We ran PBE+D3(BJ) on ordered ReS1.25Se0.75 (#6) ((001) in-plane biaxial strain of -4.5%) and found that its density of states within about 0.4 eV of the Fermi level is 0.290 states/eV per atom, its energy relative to the unstrained cell is 59.32 meV/atom and its mean in-plane stress, positive in tension is -11.75 GPa.
We ran rVV10 on C5Si4Ti2 (#166) (lattice parameters set to Zr2Si4C5 values) and found that its density of states within about 0.4 eV of the Fermi level is 0.284 states/eV per atom.
When ordered SnS0.75Te1.25 (#6) (lattice parameters set to W4S3Te5 values) is calculated with rev-vdW-DF2, the density of states within about 0.4 eV of the Fermi level is 0.431 states/eV per atom.
When AgCu6In5 (#156) (under 2 GPa pressure) is calculated with r²SCAN, the density of states within about 0.4 eV of the Fermi level is 0.330 states/eV per atom.
When lanthanum iron oxide (#62) ((010) in-plane biaxial strain of +0.75%) is calculated with PBEsol, the density of states within about 0.4 eV of the Fermi level is 0.539 states/eV per atom, the spin polarisation near the Fermi level is -61.42 %, the largest spin moment on one atom is 2.572 μB and the mean in-plane stress, positive in tension is 2.399 GPa. As measured, unstrained LaFeO3 (orthorhombic perovskite, Pnma) has an ordered moment of 3.9 μB (for Fe).
When GeSe8Si2Zr (#82) is calculated with LDA, the density of states within about 0.4 eV of the Fermi level is 0.409 states/eV per atom.
When lautite (AsCuS) (#62) is calculated with vdW-DF-cx, the density of states within about 0.4 eV of the Fermi level is 0.079 states/eV per atom.
When Pt5Sr2Zn5 (#38) is calculated with r2SCAN+D3(BJ)+SOC, the density of states within about 0.4 eV of the Fermi level is 0.369 states/eV per atom.
When CoNi3Si2 (#11) ((001) in-plane biaxial strain of +2.4%) is calculated with PBEsol, the density of states within about 0.4 eV of the Fermi level is 0.533 states/eV per atom and the mean in-plane stress, positive in tension is 7.455 GPa.
We ran PBEsol on Si8Ta3Ti5 (#25) and found that its density of states within about 0.4 eV of the Fermi level is 0.598 states/eV per atom.
When LiCo6P4 (P-6m2) (+4.5% biaxial strain in the (10-10) plane) is calculated with PBE, the density of states within about 0.4 eV of the Fermi level is 0.671 states/eV per atom, the energy relative to the unstrained cell is 47.05 meV/atom and the mean in-plane stress, positive in tension is 13.96 GPa.
We ran LDA on AuCuSn2 (#156) (under uniaxial strain of +2% in the [0001] direction, other dimensions fixed) and found that its density of states within about 0.4 eV of the Fermi level is 0.327 states/eV per atom and its uniaxial stress, positive in tension is 3.643 GPa.
When Ba2Cu3O7Y (#47) is calculated with PBE (remark: doubtful), the density of states within about 0.4 eV of the Fermi level is 0.317 states/eV per atom.
We ran rev-vdW-DF2 on W2Mo2Se3Te5 (Pm) (+0.5% uniaxial strain along [010]) and found that its density of states within about 0.4 eV of the Fermi level is 0.316 states/eV per atom, its energy relative to the unstrained cell is 0.261 meV/atom and its uniaxial stress, positive in tension is 0.512 GPa.
We ran PBEsol on AuMn2Zn (#123) (+3.38% shear deformation between [001] and [110]) and found that its density of states within about 0.4 eV of the Fermi level is 0.612 states/eV per atom, its largest spin moment on one atom is 3.487 μB, its energy relative to the unstrained cell is 4.453 meV/atom and its shear stress is 2.937 GPa.
We ran PBEsol on Ge3Si7Sn4 (#44) (+0.5% uniaxial strain parallel to [010]) and found that its density of states within about 0.4 eV of the Fermi level is 0.107 states/eV per atom, its energy relative to the unstrained cell is 0.208 meV/atom and its uniaxial stress, positive in tension is 0.465 GPa.
We ran PBEsol on cerous arsenate (#88) (remark: doubtful) and found that its density of states within about 0.4 eV of the Fermi level is 0.768 states/eV per atom and its spin polarisation near the Fermi level is 91.09 %.
When CoIr (#166) ((0001) in-plane biaxial strain of -2.4%) is calculated with WC, the density of states within about 0.4 eV of the Fermi level is 1.255 states/eV per atom and the largest spin moment on one atom is 1.344 μB.
We ran PBEsol on C4TaTi6V (#8) (under 3 GPa pressure) and found that its density of states within about 0.4 eV of the Fermi level is 0.636 states/eV per atom.
When CoNi3Si10Ti (#160) is calculated with PBE, the density of states within about 0.4 eV of the Fermi level is 0.299 states/eV per atom.
When GeSiSn2Te8 (#47) is calculated with PBEsol, the density of states within about 0.4 eV of the Fermi level is 0.743 states/eV per atom.
We ran PBE on Fe3CuZn4 (Im-3m) (remark: not the ground state) and found that its density of states within about 0.4 eV of the Fermi level is 1.052 states/eV per atom and its largest spin moment on one atom is 2.400 μB.
We ran LDA on AlAs3B2 (#36) (under 16 GPa pressure) and found that its density of states within about 0.4 eV of the Fermi level is 0.052 states/eV per atom.
We ran GFN1-xTB (tight binding) on C10HfSi8Ta (#8) and found that its density of states within about 0.4 eV of the Fermi level is 0.200 states/eV per atom, its shear modulus (Hill average) is 88.09 GPa and its Young's modulus (Hill average) is 227.4 GPa.